Within PBE+D3(BJ), a sheet of BiTeI (under +0.75% of biaxial strain in its plane) (remark: doubtful) is found to have an ionization potential of 5.73 eV.
In3Al3P3SbAs2 [Pm] was studied in PBE, where its shear modulus (Hill average) equals 32.18 GPa, its Young's modulus (Hill average) equals 81.58 GPa, its highest zone-centre vibration of the computed cell equals 397.0 cm⁻¹, its energy of mixing from InAlPAs and InAlPSb in the Pmm2 structure equals 5.885 meV/atom, its Poisson's ratio (Hill average) equals 0.268 and its Vickers hardness (empirical estimate) equals 4.859 GPa.
A two-dimensional crystal of GeBiSbSe4 [R3m] (2 layers) was studied in r2SCAN+rVV10 (remark: doubtful), where its work function equals 5.89 eV.
Within PBE, the HfSnS4 (110) surface [Imma] (10.2 Å film) is found to have an electron affinity of 5.03 eV.
Ag2PdSn [Pmn2_1] was studied in PET-MAD-S 1.6 (machine-learned potential), where its bulk modulus equals 102 GPa.
Within PBEsol, a neutral vacant Li site in lithium aluminate (LiAlO2) [P4_12_12] (32-atom cell) is found to have a mean outward shift of the defect site's first shell of neighbours of 0.130 Å and a largest shift of a host atom of 0.150 Å.
Within RPBE+D3, the (010) surface of Bi4S3Te3 [Cm] (8.4 Å film) is found to have a calculated smallest direct gap of 1.065 eV. As measured, bulk Bi2Te1.5S1.5 (alloy, R-3m) has a band gap of 0.2 eV (ARPES at 10-80 K).
Within PBE, the Sc3In2N5 (100) surface [C2/m] (13.8 Å film) (remark: doubtful: it includes the strain energy of another functional's geometry) is found to have a surface energy of 2.19 J/m².
The (100) surface of Bi2O2Se [I4/mmm] (3.9 Å film) was studied in PBE+D3(BJ), where its ionization potential equals 4.95 eV. Experiment gives Bi2O2Se (I4/mmm) an ionisation energy of 5.1 eV (n-type, valence band level).
the Rb2Pd3Se4 (010) surface [Fddd] (11.1 Å film) was studied in PBEsol, where its work function equals 4.20 eV.
A Se atom occupying an I lattice site in antimony sulfoiodide (SbSI) [Pnma] (1 in 8) was studied in PBE+D3(BJ), where its net spin moment of the cell equals 0.960 μB and its largest spin moment on one atom equals 0.293 μB.
Cu2InAlO4 [P-3m1] was studied in PBEsol, where its calculated widest gap near the Fermi level equals 0.606 eV and its calculated gap between filled and empty levels equals 0.606 eV.
Within r2SCAN, ZrTiC2 [R-3m] is found to have a calculated band gap of 0.00 eV.
Within r2SCAN, the (110) surface of 3C-SiC [F-43m] (6.2 Å film, hydrogen-capped) is found to have an ionization potential of 5.35 eV.
Within rev-vdW-DF2, a two-dimensional crystal of Ge2Sb4Se3Te5 [Cm] (1 layer) (remark: doubtful) is found to have an ionization potential of 5.93 eV.
Within PBEsol, Li4AgCl3Br2 [Immm] is found to have a formation energy of -1.49 eV per atom.
A sheet of beta-InSe [P63/mmc] (1 layer) was studied in PBE+D3(BJ), where its cleavage energy equals 0.30 J/m².
Within PBEsol, a Te atom occupying a Sb lattice site in Ga2AsSb [P3m1] (1 in 9) (remark: doubtful) is found to have a substitution energy of -0.01 eV.
the Li2PdH4 (101) surface [I4/mmm] (11.0 Å film) was studied in SCAN (remark: doubtful: it includes the strain energy of another functional's geometry), where its surface energy equals 0.26 J/m².
A (100)-oriented surface of rubidium trisulfide (Rb2S3) [Cmc2_1] (7.6 Å film) was studied in HSE06@PBE, where its electron affinity equals 2.35 eV.
Within HSE06, a two-dimensional crystal of lanthanum oxyiodide (LaOI) [P4/nmm] (1 layer) is found to have a calculated smallest direct gap of 4.830 eV. As measured, bulk LaOI (P4/nmm) has a band gap of 4.82 eV (powder, diffuse reflectance).
the ZrSnSe4 (110) surface [Imma] (10.9 Å film) was studied in PBE, where its mean distance to the nearest neighbour equals 2.613 Å, its distance between the film's outermost nuclei equals 9.172 Å and its shortest distance between two atoms equals 2.551 Å.
MgAl [R-3m] was studied in PBE, where its density of states within about 0.2 eV of the Fermi level equals 0.416 states/eV per atom and its mean Fermi velocity equals 12.02 10⁵ m/s.
A (110)-oriented slab of IrCoAl2 (about 8 Å thick, with Ag for the outermost Al) was studied in PBEsol, where its density of states within about 0.2 eV of the Fermi level equals 0.998 states/eV per atom, its spin polarisation near the Fermi level equals -39.40 % and its largest spin moment on one atom equals 1.471 μB.